First-principles data

InGa2S4 (Fd-3m) | DFT-r2SCAN | magnetic moment 0.0 μ_B/atom
L10 iron palladium (P4/mmm) | OFR2 | magnetic moment 1.7 μ_B/atom; vs measured: Fe0.5Pd0.5 (alloy, Fm-3m): saturation moment per atom 1.604 μB
ScZrRhSi2 (C2/m) | DFT-r2SCAN | magnetic moment 0.0 μ_B/atom
Sc4Ti3O12 (P-1) | DFT-r2SCAN | magnetic moment 0.0 μ_B/atom